trigonal Se (space group P3121, trigonal) | GGA-PBE (remark: without LO-TO splitting) | maximum zone-center phonon frequency (no LO-TO splitting): 226 cm-1; vs experimental value: highest zone-centre phonon = 237 cm⁻¹ (trigonal selenium, single crystal, A1, Raman)
MgZn3O4 (space group P-4m2, tetragonal) | MACE-MPA-0 (machine-learned potential) (remark: without LO-TO splitting) | maximum zone-center phonon frequency (no LO-TO splitting): 568 cm-1
K3NaCr2O8 (space group P-3m1), +3% uniaxial strain along [0001], other dimensions held | GGA-PBEsol (remark: without LO-TO splitting) | maximum zone-center phonon frequency (no LO-TO splitting): 976 cm-1; vs experimental value: unstrained K3NaCr2O8 (P-3m1): highest zone-centre phonon = 943.5 cm⁻¹ (powder, 297 K, infrared absorption)
GaBP2 (space group R3m, rhombohedral), ε_biax = +1.6% in the (0001) plane | PBEsol+D3(BJ) (remark: without LO-TO splitting) | maximum zone-center phonon frequency (no LO-TO splitting): 732 cm-1
TaTi2Al6 (space group C222, orthorhombic) | PET-OMat-S (machine-learned potential) (remark: without LO-TO splitting) | maximum zone-center phonon frequency (no LO-TO splitting): 335 cm-1
delta-TiN, -1.2% [111] uniaxial strain | MEAM (force field) (remark: without LO-TO splitting) | maximum zone-center phonon frequency (no LO-TO splitting): 481 cm-1
Mn2BiBr (space group P3m1, trigonal) | PET-OMat-S (machine-learned potential) (remark: doubtful: it relaxed to a cell whose proportions differ from the given one's by over 8%; without LO-TO splitting) | maximum zone-center phonon frequency (no LO-TO splitting): 138 cm-1
ZrTiN2Br2 (space group Pmm2, orthorhombic), using the ZrTiN2Cl2 cell parameters | PBE+D3(BJ) (remark: without LO-TO splitting) | maximum zone-center phonon frequency (no LO-TO splitting): 690 cm-1
hexagonal close-packed Zr, +1% [0001] uniaxial strain | PET-OMAD-S (machine-learned potential) (remark: without LO-TO splitting) | maximum zone-center phonon frequency (no LO-TO splitting): 157 cm-1
NaLiAg2Se2 (space group P4mm, tetragonal) | GGA-PBEsol (remark: without LO-TO splitting) | maximum zone-center phonon frequency (no LO-TO splitting): 207 cm-1
L12 Ni3Ge (space group Pm-3m, cubic) | GGA-PBE (remark: without LO-TO splitting) | maximum zone-center phonon frequency (no LO-TO splitting): 279 cm-1
ZrCd2 (space group I4/mmm), +3% biaxial strain in the (001) plane | PET-OMAD-S (machine-learned potential) (remark: without LO-TO splitting) | maximum zone-center phonon frequency (no LO-TO splitting): 158 cm-1
2H-WS2 (space group P63/mmc, hexagonal) | rev-vdW-DF2 (remark: without LO-TO splitting) | maximum zone-center phonon frequency (no LO-TO splitting): 431 cm-1; vs experimental value: highest zone-centre phonon = 438.3 cm⁻¹ (powder, 300 K, infrared reflectance)
TaGe (space group F-43m, cubic) | GGA-PBE (remark: without LO-TO splitting) | maximum zone-center phonon frequency (no LO-TO splitting): 234 cm-1
InGa5P5As (space group P3m1), +1% uniaxial strain along [0001] | GGA-PBE (remark: without LO-TO splitting) | maximum zone-center phonon frequency (no LO-TO splitting): 363 cm-1
Cd2AsCl (space group P3m1, trigonal), ε_biax = +2.4% in the (0001) plane | PET-OMAD-S+D3(BJ) (machine-learned potential) (remark: doubtful: it relaxed to a cell whose proportions differ from the given one's by over 8%; without LO-TO splitting) | maximum zone-center phonon frequency (no LO-TO splitting): 212 cm-1